Computed values

Mg₂Rh₅AuB₂ (P4/mbm); DFT (r2SCAN); formation energy from the elements: -0.48 eV atom⁻¹
AgAu₂ (P3̄m1); DFT (r2SCAN); formation energy from the elements: -0.03 eV atom⁻¹
RbFeBP₂O₈(OH) (P2₁/c); r2SCAN+U; formation energy from the elements: -2.33 eV atom⁻¹
TlNbO3 (R-3); r2SCAN+rVV10; formation energy from the elements: -2.34 eV atom⁻¹
Sr₄BiAsI₂ (P2/m); r2SCAN+rVV10; formation energy from the elements: -1.57 eV atom⁻¹
Sr3Ni4Zn4 (I-43m); DFT (r2SCAN); formation energy from the elements: -0.20 eV atom⁻¹
Y₂SnN (P6₃/mmc); DFT (r2SCAN); formation energy from the elements: -1.30 eV atom⁻¹
Dy2Au2Sn (P42/mnm); DFT (r2SCAN); formation energy from the elements: -0.94 eV atom⁻¹
ScAgGa6 (Cmmm); DFT (r2SCAN); formation energy from the elements: -0.13 eV atom⁻¹
Cu₂AgAu₃ (P4/mmm); DFT (r2SCAN); formation energy from the elements: -0.06 eV atom⁻¹
Na₃LiMn₂O₆ (C2/m); r2SCAN+U; formation energy from the elements: -2.03 eV atom⁻¹
Au₆Ga (R3̄); DFT (r2SCAN); formation energy from the elements: -0.01 eV atom⁻¹
Mn3NpO6F2 (C2/m); r2SCAN+U; formation energy from the elements: -2.48 eV atom⁻¹
Y₄PuSe₅ (Immm); DFT (r2SCAN); formation energy from the elements: -2.01 eV atom⁻¹
SrAgSbS₃ (P2₁/m); DFT (r2SCAN); formation energy from the elements: -0.91 eV atom⁻¹
CePtSbH (P3m1); DFT (r2SCAN); formation energy from the elements: -1.01 eV atom⁻¹
RbCrSnCl6 (P312); r2SCAN+U+rVV10; formation energy from the elements: -1.48 eV atom⁻¹
Ca₃Y (R3̄m); DFT (r2SCAN); formation energy from the elements: 0.07 eV atom⁻¹
AgPdBrF₂ (Cmcm); DFT (r2SCAN); formation energy from the elements: -0.98 eV atom⁻¹
Ca₃Au₂Ga₄ (C2/m); DFT (r2SCAN); formation energy from the elements: -0.70 eV atom⁻¹
Zr5As3S (P63/mcm); DFT (r2SCAN); formation energy from the elements: -1.28 eV atom⁻¹
Cs₂NaCmAt₆ (Fm3̄m); r2SCAN+rVV10; formation energy from the elements: -1.39 eV atom⁻¹
Ce4PaP5 (I4/m); DFT (r2SCAN); formation energy from the elements: -1.70 eV atom⁻¹
FeIr₂Pt (C2/m); DFT (r2SCAN); formation energy from the elements: -0.11 eV atom⁻¹
Zr₆NiP₂ (P6̄2m); DFT (r2SCAN); formation energy from the elements: -0.88 eV atom⁻¹
Sc₅AgAu₄ (P4/mmm); DFT (r2SCAN); formation energy from the elements: -0.74 eV atom⁻¹
Sr₂SnSe₄ (Ama2); r2SCAN+rVV10; formation energy from the elements: -1.54 eV atom⁻¹
Ti₅Co₆In (Cmmm); DFT (r2SCAN); formation energy from the elements: -0.37 eV atom⁻¹
Cu2GeS3 (Fdd2); DFT (r2SCAN); formation energy from the elements: -0.41 eV atom⁻¹; vs expt.: Cu2GeS3 (Cc): formation enthalpy = -214 kJ/mol (by electromotive force measurements)
C₁₂H₁₁CuIN₃S₂ (P1̄); r2SCAN+rVV10; formation energy from the elements: 0.01 eV atom⁻¹
K₃Nd₂ErO₆ (C2/m); DFT (r2SCAN); formation energy from the elements: -2.91 eV atom⁻¹
LaSc₂S₄ (Cmcm); DFT (r2SCAN); formation energy from the elements: -2.33 eV atom⁻¹